Calculated properties

formula  symmetry  case  measured  functional  remark  result
NbMoS3Se  P3m1  -  -  DFT (LDA)  doubtful: it includes the strain energy of another functional's geometry  ΔH_f -1.12 eV/atom
Ti2NbN3  P-3m1, no. 164  +1.5% [0001] uniaxial strain, lateral dimensions fixed  -  LDA (VWN)  -  average DOS within approximately ±0.2 eV of the Fermi level 0.459 states/eV per atom
Sn3HfF10  Pmmm, no. 47  -  -  DFT-PBE  -  a 3.774 Å; lattice parameter b 6.880 Å; lattice constant c 7.559 Å; ρ 6.130 g/cm³; average nearest-neighbor distance ⟨d_NN⟩ 2.332 Å; minimum first-shell coordination distance d_min of Hf 2.069 Å
HfTaC2  Cm, no. 8  fixed HfZrC2 cell  -  DFT-r2SCAN  -  average nearest-neighbor distance ⟨d_NN⟩ 2.319 Å; average distance from the Ta site to its 6 nearest neighbors 2.325 Å
Mn3Fe3Ga2  Amm2  -3% biaxial strain in the (010) plane  -  SevenNet-0 (machine-learned potential)  -  strain energy 9.943 meV/atom; direction-averaged in-plane stress σ_ip (positive for tension) -3.642 GPa
TiTaO4  P-421m, no. 113  -1.5% (001) biaxial strain  -  AM05  -  average DOS within approximately ±0.4 eV of the Fermi level 0.528 states/eV per atom; DOS spin polarization near E_F 46.89 %; maximum local spin moment 0.664 μB; strain energy 6.104 meV/atom; direction-averaged in-plane stress σ_ip (positive for tension) -5.609 GPa
ordered Al0.5Ga0.5As  Cc, no. 9  -  -  DFT (LDA)  doubtful: it includes the strain energy of another functional's geometry  relative energy E_rel (reference: P3m1 ordering) 0.330 meV/atom
PtTe  Fm-3m  -  -  PET-OMat-S (machine-learned potential)  -  energy per atom referenced to the R-3m structure 182.0 meV/atom
Hf5ZrN6  P-62m, no. 189  +0.75% strain applied along the [0001] axis  -  DFT-PBEsol  -  average DOS within approximately ±0.4 eV of the Fermi level 0.272 states/eV per atom
HfSi5C6  P3m1, no. 156  -  -  optB88-vdW  -  electron band mass 0.47 m_e
TiVHfS6  -  free-standing 2D crystal  -  revPBE  -  average DOS within approximately ±0.2 eV of the Fermi level 0.436 states/eV per atom; DOS spin polarization near E_F 77.67 %; maximum local spin moment 0.903 μB
NbMo3N4  C2/m  +0.5% biaxial strain in the (010) plane  -  DFT-PBE  -  average volume per atom 10.3 A^3/atom
ordered CdS0.5Se0.5  P63mc, no. 186  fixed Hg2SSe cell  -  DFT-HSE06  -  theoretical smallest direct gap 1.663 eV
FeCoPdNi  Pmmm, no. 47  -  -  EAM (force field)  -  Voigt–Reuss–Hill shear modulus 52.62 GPa; E_Hill 141.8 GPa; polycrystalline Poisson's ratio ν (Hill average) 0.348; longitudinal sound velocity v_l (polycrystalline) 4.888 km s⁻¹; polycrystalline shear wave velocity 2.361 km s⁻¹; θ_D from elastic constants 342.2 K
TaNb2VO10  Pm  -0.75% uniaxial strain along [100]  -  DFT-PBE  -  theoretical VBM–CBM gap 1.69 eV
SnCdZn2O4  Pm, no. 6  -  -  vdW-DF-C09  -  theoretical VBM–CBM gap 1.27 eV
NbPbS2  P63/mmc, no. 194  -  -  PET-OMAD-S (machine-learned potential)  -  ΔH_f -0.98 eV/atom
NbMo3C2N2  Pm, no. 6  -0.8% (010) biaxial strain  -  LDA (VWN)  -  average DOS within approximately ±0.2 eV of the Fermi level 0.264 states/eV per atom
SnSi6C7  R3m, no. 160  -  -  DFT-PBEsol  -  average volume per atom 11.1 A^3/atom
bcc Fe  Im-3m, no. 229  b.c.c. input cell  bulk modulus = 167.6 GPa (body-centered cubic, 300 K, white-beam X-ray radiography in Paris-Edinburgh press)  EAM (force field)  -  bulk modulus K 179 GPa
NaLiHg2Te2  P-3m1, no. 164  -  -  PET-OMat-S (machine-learned potential)  -  average volume per atom 28.1 A^3/atom
montroydite (HgO)  Pnma, no. 62  -  static permittivity = 12.6 (298 K, red form, at 100 kHz)  PBE+D3(BJ)  doubtful  static k value 11.7
CrSe2  P-3m1, no. 164  -  -  DFT (LDA)  -  magnetic moment per atom 0.74 μB per atom
KLaHf2O6  P4/mmm, no. 123  -  -  DFT-r2SCAN  -  average volume per atom 13.7 A^3/atom